rock-salt NaBr (Fm-3m) by PW91 → volume 27.4 Å³ per atom; vs experiment: volume = 26.64 Å³/atom (diffraction)
hexagonal ordered Ta0.5Nb0.5C (P-6m2) by PBEsol (remark: doubtful) → phonon-limited resistivity at 300 K 78.8 μΩ cm
hexagonal NbTiN2 (P-6m2) by PET-OMat-S (machine-learned potential) → lowest optical phonon at the zone centre (negative if imaginary) 221.6 cm⁻¹
GaAl2As3 (I-4m2) by HSE06 → computed band gap 2.08 eV
trigonal GaB2N2P (P3m1) by PET-OMat-S (machine-learned potential) → formation energy -0.38 eV per atom
cubic ordered Sn0.5Ge0.5 (F-43m) by PBEsol → density of states within about 0.2 eV of the Fermi level 0.046 states/eV per atom, shear modulus (Hill average) 30.53 GPa, Young's modulus (Hill average) 76.84 GPa, elastic constant C11 82.41 GPa, elastic constant C12 38.34 GPa, elastic constant C44 37.98 GPa
tetragonal AgPd (P4/mmm), in the PdZn lattice by rVV10 → computed band gap 0.00 eV
cubic Ca4Se3O (Pm-3m) by PET-OMAD-S (machine-learned potential) (remark: doubtful: the cell and its end members may not have kept one structure) → energy of mixing from CaO and CaSe in the Fm-3m structure 258.7 meV/atom